Calculated properties

Compound & Space group & lab value & Functional & Result \\
\hline
BiIrZr & F-43m & - & r2SCAN+rVV10 & density ρ 12.35 g/cm3; decomposition energy ΔE$_{d}$ (compound minus competing phases) -143 meV per atom; E$_{coh}$ 6.15 eV/atom \\
Pt$_{2}$GeTe & Pmc2$_{1}$ & - & r2SCAN, with independent particles & film k at 193 nm 2.03; film refractive index at 193 nm 1.62; thickness for OD 3 at 193 nm 53 nm \\
tungstia & P6 & WO3 (P21/c): volume = 13.24 Å³/atom (diffraction) & r2SCAN+U & volume 14 Å3/atom \\
WB3As5 & P63mc & - & HSE & computed lowest direct bandgap 0.73 eV \\